First-principles data

Q: What does the learned potential PET-OMATPES, at its own relaxed structure and not DFT's give for LaCrN2 in P4/mmm?
A: The volume V after geometry optimisation with a machine-learned force field is 13.30 Å³/atom, the MLIP formation energy (MLIP-relaxed structures) is -1.125 eV per atom and the formation energy with respect to competing phases, with relaxations and energies from the same ML interatomic potential is 87 meV atom⁻¹.

Q: What does the learned potential PET-MAD, at its own relaxed structure and not DFT's give for NbGa3B2 in Amm2?
A: The volume V after geometry optimisation with a machine-learned force field is 14.34 Å³/atom, the MLIP formation energy (MLIP-relaxed structures) is -0.060 eV per atom and the formation energy with respect to competing phases, with relaxations and energies from the same ML interatomic potential is 328 meV atom⁻¹.

Task: estimate the the learned potential PET-MAD, at its own relaxed structure and not DFT's result for Pt2Sn in P63/mmc.
Answer: volume V after geometry optimisation with a machine-learned force field 17.03 Å³/atom, MLIP formation energy (MLIP-relaxed structures) -0.384 eV per atom and formation energy with respect to competing phases, with relaxations and energies from the same ML interatomic potential 77 meV atom⁻¹

Task: estimate the the learned potential PET-MAD, at its own relaxed structure and not DFT's result for distrontium silicide in P-62m.
Answer: volume V after geometry optimisation with a machine-learned force field 33.42 Å³/atom, MLIP formation energy (MLIP-relaxed structures) -0.431 eV per atom and formation energy with respect to competing phases, with relaxations and energies from the same ML interatomic potential 48 meV atom⁻¹
In experiments on Sr2Si (Pnma), the volume is 33.35 Å³/atom (diffraction) and the formation enthalpy is -119.1 kJ/mol (powder, 298 K, Knudsen effusion mass spectrometry and weight loss).

Task: estimate the the learned potential PET-OMATPES, at its own relaxed structure and not DFT's result for FeBi in P-1.
Answer: volume V after geometry optimisation with a machine-learned force field 24.23 Å³/atom, MLIP formation energy (MLIP-relaxed structures) 0.040 eV per atom and formation energy with respect to competing phases, with relaxations and energies from the same ML interatomic potential 40 meV atom⁻¹

Task: estimate the the learned potential PET-MAD, at its own relaxed structure and not DFT's result for RbBe12Sb2 in P-3.
Answer: volume V after geometry optimisation with a machine-learned force field 13.73 Å³/atom, MLIP formation energy (MLIP-relaxed structures) 0.103 eV per atom and formation energy with respect to competing phases, with relaxations and energies from the same ML interatomic potential 190 meV atom⁻¹

Task: estimate the the learned potential PET-MAD, at its own relaxed structure and not DFT's result for Ti2Pt3 in Immm.
Answer: volume V after geometry optimisation with a machine-learned force field 15.43 Å³/atom, MLIP formation energy (MLIP-relaxed structures) -0.990 eV per atom and formation energy with respect to competing phases, with relaxations and energies from the same ML interatomic potential 33 meV atom⁻¹

Q: What does the learned potential PET-MAD, at its own relaxed structure and not DFT's give for Ba2GeSe4 in P21/m?
A: The volume V after geometry optimisation with a machine-learned force field is 31.68 Å³/atom, the MLIP formation energy (MLIP-relaxed structures) is -1.610 eV per atom and the formation energy with respect to competing phases, with relaxations and energies from the same ML interatomic potential is -39 meV atom⁻¹.
Experimentally, Ba2GeSe4 (P21/m) has a volume of 30.72 Å³/atom (diffraction).

Q: What does the learned potential PET-OMATPES, at its own relaxed structure and not DFT's give for V2P3 in C2/m?
A: The volume V after geometry optimisation with a machine-learned force field is 13.20 Å³/atom, the MLIP formation energy (MLIP-relaxed structures) is -0.697 eV per atom and the formation energy with respect to competing phases, with relaxations and energies from the same ML interatomic potential is 34 meV atom⁻¹.

Task: estimate the the learned potential PET-OMATPES, at its own relaxed structure and not DFT's result for CoZnPF in Cmc21.
Answer: volume V after geometry optimisation with a machine-learned force field 12.19 Å³/atom, MLIP formation energy (MLIP-relaxed structures) -1.176 eV per atom and formation energy with respect to competing phases, with relaxations and energies from the same ML interatomic potential 61 meV atom⁻¹

Q: What does the learned potential PET-OMATPES, at its own relaxed structure and not DFT's give for FeGa in P-3m1?
A: The volume V after geometry optimisation with a machine-learned force field is 13.86 Å³/atom, the MLIP formation energy (MLIP-relaxed structures) is -0.048 eV per atom and the formation energy with respect to competing phases, with relaxations and energies from the same ML interatomic potential is 72 meV atom⁻¹.
As measured, FeGa (R-3m) has a volume of 13.33 Å³/atom (diffraction).

Q: What does the learned potential PET-OMATPES, at its own relaxed structure and not DFT's give for Hf5Fe2Cu in R-3m?
A: The volume V after geometry optimisation with a machine-learned force field is 17.80 Å³/atom, the MLIP formation energy (MLIP-relaxed structures) is -0.036 eV per atom and the formation energy with respect to competing phases, with relaxations and energies from the same ML interatomic potential is 111 meV atom⁻¹.

Task: estimate the the learned potential PET-MAD, at its own relaxed structure and not DFT's result for Ba2Nb2O5 in P21.
Answer: volume V after geometry optimisation with a machine-learned force field 16.83 Å³/atom, MLIP formation energy (MLIP-relaxed structures) -2.806 eV per atom and formation energy with respect to competing phases, with relaxations and energies from the same ML interatomic potential 121 meV atom⁻¹

Q: What does the learned potential PET-MAD, at its own relaxed structure and not DFT's give for tungsten pentoxide in P2/m?
A: The volume V after geometry optimisation with a machine-learned force field is 12.87 Å³/atom, the MLIP formation energy (MLIP-relaxed structures) is -2.183 eV per atom and the formation energy with respect to competing phases, with relaxations and energies from the same ML interatomic potential is 72 meV atom⁻¹.
As measured, W2O5 (phase not stated) has a formation enthalpy of -1410 kJ/mol (298 K).

Task: estimate the the learned potential PET-OMATPES, at its own relaxed structure and not DFT's result for CoSc2VN4 in P-1.
Answer: volume V after geometry optimisation with a machine-learned force field 10.35 Å³/atom, MLIP formation energy (MLIP-relaxed structures) -1.275 eV per atom and formation energy with respect to competing phases, with relaxations and energies from the same ML interatomic potential 137 meV atom⁻¹

Task: estimate the the learned potential PET-MAD, at its own relaxed structure and not DFT's result for Sc2SnS4 in Cmc21.
Answer: volume V after geometry optimisation with a machine-learned force field 22.98 Å³/atom, MLIP formation energy (MLIP-relaxed structures) -1.684 eV per atom and formation energy with respect to competing phases, with relaxations and energies from the same ML interatomic potential 28 meV atom⁻¹

Q: What does the learned potential PET-MAD, at its own relaxed structure and not DFT's give for Ca2C3 in C2/m?
A: The volume V after geometry optimisation with a machine-learned force field is 17.35 Å³/atom, the MLIP formation energy (MLIP-relaxed structures) is -0.207 eV per atom and the formation energy with respect to competing phases, with relaxations and energies from the same ML interatomic potential is 70 meV atom⁻¹.

Task: estimate the the learned potential PET-OMATPES, at its own relaxed structure and not DFT's result for Ni3Sn2 in Pmma.
Answer: volume V after geometry optimisation with a machine-learned force field 14.97 Å³/atom, MLIP formation energy (MLIP-relaxed structures) -0.188 eV per atom and formation energy with respect to competing phases, with relaxations and energies from the same ML interatomic potential 19 meV atom⁻¹
When Ni3Sn2 (phase not stated) is measured, the formation enthalpy is -46 kcal/mol (298 K).

Q: What does the learned potential PET-MAD, at its own relaxed structure and not DFT's give for Pd3AgGe in P4/mbm?
A: The volume V after geometry optimisation with a machine-learned force field is 16.02 Å³/atom, the MLIP formation energy (MLIP-relaxed structures) is -0.298 eV per atom and the formation energy with respect to competing phases, with relaxations and energies from the same ML interatomic potential is 66 meV atom⁻¹.

Q: What does the learned potential PET-MAD, at its own relaxed structure and not DFT's give for MgAlNbO5 in P-1?
A: The volume V after geometry optimisation with a machine-learned force field is 10.30 Å³/atom, the MLIP formation energy (MLIP-relaxed structures) is -3.080 eV per atom and the formation energy with respect to competing phases, with relaxations and energies from the same ML interatomic potential is 29 meV atom⁻¹.

Task: estimate the the learned potential PET-MAD, at its own relaxed structure and not DFT's result for Ta3Bi in P4/nmm.
Answer: volume V after geometry optimisation with a machine-learned force field 21.34 Å³/atom, MLIP formation energy (MLIP-relaxed structures) 0.049 eV per atom and formation energy with respect to competing phases, with relaxations and energies from the same ML interatomic potential 49 meV atom⁻¹

Task: estimate the the learned potential PET-MAD, at its own relaxed structure and not DFT's result for SrGaS3 in P-1.
Answer: volume V after geometry optimisation with a machine-learned force field 24.18 Å³/atom, MLIP formation energy (MLIP-relaxed structures) -1.381 eV per atom and formation energy with respect to competing phases, with relaxations and energies from the same ML interatomic potential 83 meV atom⁻¹

Task: estimate the the learned potential PET-MAD, at its own relaxed structure and not DFT's result for Ta2Pt in I4/mmm.
Answer: volume V after geometry optimisation with a machine-learned force field 17.09 Å³/atom, MLIP formation energy (MLIP-relaxed structures) -0.412 eV per atom and formation energy with respect to competing phases, with relaxations and energies from the same ML interatomic potential 88 meV atom⁻¹

Q: What does the learned potential PET-MAD, at its own relaxed structure and not DFT's give for YAu4P2F in C2/m?
A: The volume V after geometry optimisation with a machine-learned force field is 20.49 Å³/atom, the MLIP formation energy (MLIP-relaxed structures) is -0.957 eV per atom and the formation energy with respect to competing phases, with relaxations and energies from the same ML interatomic potential is 161 meV atom⁻¹.

Q: What does the learned potential PET-MAD, at its own relaxed structure and not DFT's give for tantalum trisulfide in P21/m?
A: The volume V after geometry optimisation with a machine-learned force field is 18.46 Å³/atom, the MLIP formation energy (MLIP-relaxed structures) is -0.906 eV per atom and the formation energy with respect to competing phases, with relaxations and energies from the same ML interatomic potential is 46 meV atom⁻¹.
Experiment gives TaS3 (C2/m) a volume of 19.46 Å³/atom (293 K, diffraction).

Task: estimate the the learned potential PET-MAD, at its own relaxed structure and not DFT's result for Zn3Ge3N2 in P1.
Answer: volume V after geometry optimisation with a machine-learned force field 15.35 Å³/atom, MLIP formation energy (MLIP-relaxed structures) -0.046 eV per atom and formation energy with respect to competing phases, with relaxations and energies from the same ML interatomic potential 127 meV atom⁻¹

Q: What does the learned potential PET-MAD, at its own relaxed structure and not DFT's give for RuSn in Pm-3m?
A: The volume V after geometry optimisation with a machine-learned force field is 16.46 Å³/atom, the MLIP formation energy (MLIP-relaxed structures) is -0.063 eV per atom and the formation energy with respect to competing phases, with relaxations and energies from the same ML interatomic potential is 62 meV atom⁻¹.

Task: estimate the the learned potential PET-MAD, at its own relaxed structure and not DFT's result for Mg3Ta6O11 in P-3m1.
Answer: volume V after geometry optimisation with a machine-learned force field 11.79 Å³/atom, MLIP formation energy (MLIP-relaxed structures) -2.659 eV per atom and formation energy with respect to competing phases, with relaxations and energies from the same ML interatomic potential 34 meV atom⁻¹

Task: estimate the the learned potential PET-MAD, at its own relaxed structure and not DFT's result for CuGa in R-3m.
Answer: volume V after geometry optimisation with a machine-learned force field 14.73 Å³/atom, MLIP formation energy (MLIP-relaxed structures) -0.072 eV per atom and formation energy with respect to competing phases, with relaxations and energies from the same ML interatomic potential 45 meV atom⁻¹

Task: estimate the the learned potential PET-OMATPES, at its own relaxed structure and not DFT's result for La6VN in P4/nmm.
Answer: volume V after geometry optimisation with a machine-learned force field 30.01 Å³/atom, MLIP formation energy (MLIP-relaxed structures) -0.339 eV per atom and formation energy with respect to competing phases, with relaxations and energies from the same ML interatomic potential 57 meV atom⁻¹

Q: What does the learned potential PET-MAD, at its own relaxed structure and not DFT's give for rock-salt SnSe in Fm-3m?
A: The volume V after geometry optimisation with a machine-learned force field is 27.39 Å³/atom, the MLIP formation energy (MLIP-relaxed structures) is -0.419 eV per atom and the formation energy with respect to competing phases, with relaxations and energies from the same ML interatomic potential is 35 meV atom⁻¹.
When it is measured, the volume is 27.27 Å³/atom (diffraction). When SnSe (Pnma) is measured, the formation enthalpy is -88.7 kJ/mol, or -0.46 eV/atom (298.15 K).

Task: estimate the the learned potential PET-OMATPES, at its own relaxed structure and not DFT's result for Fe2Ga2Ge in P3m1.
Answer: volume V after geometry optimisation with a machine-learned force field 14.94 Å³/atom, MLIP formation energy (MLIP-relaxed structures) -0.014 eV per atom and formation energy with respect to competing phases, with relaxations and energies from the same ML interatomic potential 82 meV atom⁻¹